DFT results

## calcite LuBO3 (R-3c, rhombohedral)
DFT (PBE) results
mean atomic volume: 11.6 Å3/atom
experiment: volume = 11.31 Å³/atom (diffraction)